C6H4Br2O2Se (Pc): calculated and measured properties

Volume: calculated: r2SCAN+D3(BJ) 13.8 Å³/atom; HSE06+D3(BJ) 13.84 Å³/atom; CHGNet 0.3.0+D3(BJ) (machine-learned potential) 13.53 Å³/atom; rVV10 13.59 Å³/atom; HSE06+D3 14.59 Å³/atom; r2SCAN+D3(BJ)-ATM 13.96 Å³/atom | lab: 13.96 Å³/atom (120 K, diffraction)